Calculated properties

Compound	Symmetry	System	Method	Remark	Result	expt.
TiIrCu	Cmcm	on the lattice of TiCoCu	DFT (PBEsol)	-	N(E) within ~0.2 eV of E_F 0.449 states/eV per atom	-
rhombohedral Hf2Mn3Fe	R-3m, No. 166	uniaxially strained by +2% along [0001], zero transverse strain	PBEsol+DMFT	-	calculated band gap 0.00 eV	-
monoclinic CsNaGe2F6	Pm, No. 6	-	N12	-	V/N 24.0 A^3/atom	-
rhombohedral TiTa5C3	R3, No. 146	-	SevenNet-0 (machine-learned potential)	-	wavenumber of the lowest-lying optical phonon at the Brillouin zone centre (negative if imaginary) 120.1 cm⁻¹	-
Heusler MnCo2Sn	-	strained +2.25% in shear between [110] and [001]	PET-OMat-S (machine-learned potential)	-	wavenumber of the lowest-lying optical phonon at the Brillouin zone centre (negative if imaginary) 198.3 cm⁻¹	-
monoclinic Mg2V2IBr7	Cm, No. 8	-	vdW-DF-cx	not the ground state; doubtful: it includes the strain energy of another functional's geometry	MgVI4–MgVBr4 mixing energy (P2/m endmembers as reference) 4.256 meV atom⁻¹	-
monoclinic RuGe2	C2/m, No. 12	-	mBEEF	-	formation energy from the elements -0.33 eV per atom	-
trigonal InAl2P2As	P3m1, No. 156	-	GFN1-xTB (tight binding)	-	bulk modulus B 66 GPa	-
MgZrIrCo	F-43m	-	WC	-	calculated band gap 0.00 eV	-
W10AgAu	C2/m	on the lattice of Ta10AgAu	hybrid DFT (HSE06)	-	N(E) within ~0.4 eV of E_F 0.506 states/eV per atom	-
CBrN	Pmmn	at 8 GPa	DFT (LDA)	-	V/N 14.5 A^3/atom	-
orthorhombic Pd9Al2In	Immm, No. 71	-	PET-MAD-S 1.6 (machine-learned potential)	-	V/N 15.0 A^3/atom	-
hexagonal Ti2BP	P63/mmc, No. 194	-	DFT (r2SCAN)	-	N(E) within ~0.2 eV of E_F 0.297 states/eV per atom	-
hexagonal Ti4MgC2P	P-6m2, No. 187	-	DFT (r2SCAN)	-	N(E) within ~0.2 eV of E_F 0.640 states/eV per atom	-
orthorhombic TiRhPt	Imm2, No. 44	-	DFT (r2SCAN)	-	N(E) within ~0.2 eV of E_F 0.952 states/eV per atom; Fermi velocity averaged over the Fermi surface 2.819 10⁵ m/s; Drude plasma energy ħω_p averaged over directions 4.531 eV; ρ_0λ averaged over transport directions 10.59 10⁻¹⁶ Ω m²	-
4Hb-TaS2	-	-	r²SCAN+D3(BJ)-ATM	-	V/N 19.4 A^3/atom	TaS2 (Fmm2): volume = 35.06 Å³/atom (diffraction)